Calculated properties

Measurements on ZrPt (Pm-3m) find a volume of 18.13 Å³/atom (diffraction). We ran DFT-PBE on B2 ZrPt and found that its volume is 19 Å³/atom.
When Sn2NiO5 (#63) is calculated with PBE+U, the energy of formation is -1.8 eV/atom.
When an isolated sheet of TiS2 is calculated with DFT-HSE06, the theoretical smallest direct gap is 1.207 eV.
We ran DFT-PBE on CsCl-type RuSi (#221) (remark: without LO-TO splitting) and found that its top optical phonon is 222 cm-1.
We ran SCAN on ordered Sr0.5Ca0.5HfO3 (#225) (on the lattice of SrCaTi2O6) and found that its mean electron mass is 0.44 m_e.
We ran rSCAN on Ti5HfSi6 (#47) (at 5 GPa) and found that its density of states within about 0.4 eV of the Fermi level is 0.517 states/eV per atom.
In experiments on ZrO2 (Pca21), a = 5.26, b = 5.068, c = 5.077 Å (diffraction, on the paper's own axes). In experiments on unstrained ZrO2 (phase not stated), the density is 5.68 g/cm³ (powder, 298 K). When ZrO2 (Pca21) (+1% biaxial strain in the (100) plane) is calculated with DFT-PBEsol, the lattice constant a is 5.221 Å, the lattice constant b is 5.105 Å, the lattice constant c is 5.124 Å, the density is 5.993 g/cm³, the mean distance to the nearest neighbour is 2.078 Å and the shortest distance from O to its first shell of neighbours is 2.048 Å.
We ran DFT-PBE on CsCl-type MgAu (remark: without LO-TO splitting) and found that its top optical phonon is 189 cm-1.
We ran DFT-PBEsol on CrNiHgZn (P4mm) (at 8 GPa) and found that its volume is 14 Å³/atom.
When YTi2Ga2Sb (P4mm) (at 2 GPa) is calculated with DFT (LDA), the density of states within about 0.2 eV of the Fermi level is 0.705 states/eV per atom.
When SiO2 (#180) is calculated with DFT-PBE (remark: doubtful: it includes the strain energy of another functional's geometry), the energy relative to the Cc structure is 6.16 meV/atom.
We ran DFT-PBEsol on layered CoLiO2 and found that its theoretical band gap is 1.0 eV.
When Sn2CSi5 (#35) is calculated with DFT (LDA), the energy of formation is 0.4 eV/atom.
When W3Nb3C5 (#8) (+0.8% biaxial strain in the (001) plane) is calculated with DFT-PBE, the density of states within about 0.4 eV of the Fermi level is 0.412 states/eV per atom, the energy relative to the unstrained cell is 1.770 meV/atom and the mean in-plane stress, positive in tension is 3.473 GPa.
When ordered Si0.25Ge0.75O2 (#5) is calculated with DFT-r2SCAN, the hole mass (harmonic mean over directions) is 2.778 m_e.
When a sheet of C (+1% uniaxial strain in its plane, at right angles to a shortest lattice vector, other dimensions held) is calculated with DFT-PBE, the height between the outermost atoms is 0.000 Å.
Experiment gives LaLuO3 (Pnma) an optical gap of 5.6 eV (at an unstated temperature, on a single crystal). We ran GW (G0W0@PBE) on LaLuO3 (P3m1) (-1.6% biaxial strain in the (0001) plane) (remark: doubtful: the result may have an error that comes from the set-up or the analysis) and found that its theoretical band gap is 4.8 eV.
When SnGeCO (#156) is calculated with DFT-PBEsol, the theoretical band gap is 0.0 eV.
When ordered Ga0.5Al0.5N (#31) is calculated with MACE-MPA-0+D3(BJ) (machine-learned potential), the bulk modulus is 182 GPa.
We ran PET-OMat-S (machine-learned potential) on ordered AlP0.25As0.5Sb0.25 (#25) (+2% biaxial strain in the (001) plane) and found that its energy relative to the unstrained cell is 6.092 meV/atom and its mean in-plane stress, positive in tension is 1.962 GPa.
Measurements on In0.5Al0.5N (alloy, wurtzite, P63mc) find an optical gap of 2.56 eV (film, sputtered on sapphire, degenerate n-type 10^20-10^21 cm-3, Burstein-Moss shifted). We ran HSE06@PBE on ordered In0.5Al0.5N (#156) (+2% biaxial strain in the (11-20) plane, other dimensions held) and found that its theoretical smallest direct gap is 1.776 eV.
We ran rev-vdW-DF2 on CrOCl (P2/c) (remark: doubtful) and found that its hole mass (harmonic mean over directions) is 2.229 m_e.
When PbSnSi (#8) is calculated with revTPSS (remark: doubtful: it includes the strain energy of another functional's geometry), the energy of formation is 0.3 eV/atom.
We ran DFT-r2SCAN on NaBiHf2O6 (R3) and found that its mean electron mass is 0.58 m_e.